compound  symmetry  case  functional  remark  volume [Å³/atom]  observed
La4SeS3At4  Cm  -  r²SCAN+D3(BJ)  -  37.1  -
SnBi4S7  P-3m1  uniaxial strain ∥ [11-20]: +2.4%  rVV10  -  26.8  -
In3GaSbAs3  Amm2  +1.2% (100) biaxial strain  SevenNet-0 (machine-learned potential)  -  30.1  -
MgAg2SnSe4  P-42m  uniaxial strain ∥ [001]: -3%  DFT-HSE06  -  27.4  -
SiGe3  R3m  -  GFN1-xTB (tight binding)  -  23.7  -
Sr6AuN  C2/m  -  DFT (LDA)  -  34.6  -
SrCaO2  P4/mmm  at 8 GPa  PET-OMAD-S (machine-learned potential)  -  14.3  -
cubic perovskite CaSnO3  Pm-3m  -  DFT-r2SCAN  -  13.0  volume = 10.97 Å³/atom (diffraction)
NaZnCl3  Cmc21  -  r²SCAN+D3(BJ)  -  24.1  -
SnSiGe2  P3m1  at 4.5 GPa  DFT-r2SCAN  -  23.5  -
InAlB2P4  Pmm2  -  r²SCAN+SOC  -  16.8  -
L21 InLaAg2  -  -  DFT-r2SCAN  -  23.3  volume = 22.90 Å³/atom (diffraction)
Mg4AgAl  I422  -  PET-OMAD-S (machine-learned potential)  -  20.5  -
AlB4P5  R3m  -  GFN1-xTB (tight binding)  -  13.7  -
Nb5MoCN5  P3m1  -  DFT-PBEsol  -  10.6  -
Sc2TeS  P63/mmc  -1.2% biaxial strain in the (0001) plane  DFT-r2SCAN  -  20.7  -
AlSi5Mo2Ru4  I4/mmm  -  DFT-HSE06  -  12.8  -
WTiMoS6  P3m1  -  HSE06+D3(BJ)  -  17.0  -
Pb3SnS4  P4/mmm  -  PET-OMAD-S (machine-learned potential)  -  25.2  -
Au2PtZn4  R-3m  -  DFT-PBEsol  -  15.9  -
Mn3ZnC  Pm-3m  -2.4% (110) biaxial strain  DFT-r2SCAN  -  12.1  -
Pb5Se4Te  R-3m  at 4 GPa  PET-MAD-S 1.6 (machine-learned potential)  -  28.5  -
InGa2Al3As6  P3m1  +1.5% biaxial strain in the (0001) plane  DFT-r2SCAN  -  24.3  -
SnGeSi4  Cm  -  PET-OMat-S (machine-learned potential)  -  23.1  -
LiBO2  Cc  -  DFT-PBEsol  -  9.6  LiBO2 (P21/c): volume = 9.26 Å³/atom (diffraction)
MgGa4O7  C2/c  at 6 GPa  DFT-PBEsol  -  11.8  -
Ta3Zr5  P4/mmm  -  DFT-HSE06  doubtful: it relaxed to a cell whose proportions differ from the given one's by over 8%  21.4  -
Mg3Hg2Te5  R3m  -  DFT-PBEsol  -  33.8  -
Ti3Mo2  R-3m  -  HISS  -  16.1  -
AlLaRu2Ge2  P4mm  -  rev-vdW-DF2  -  19.7  -
CdGaSbSe  R3m  -  DFT-PBEsol  doubtful: it relaxed to a cell whose proportions differ from the given one's by over 8%  28.3  -
Pb2TiNbO6  P4/mmm  -1% (001) biaxial strain  CHGNet 0.3.0 (machine-learned potential)  -  13.2  -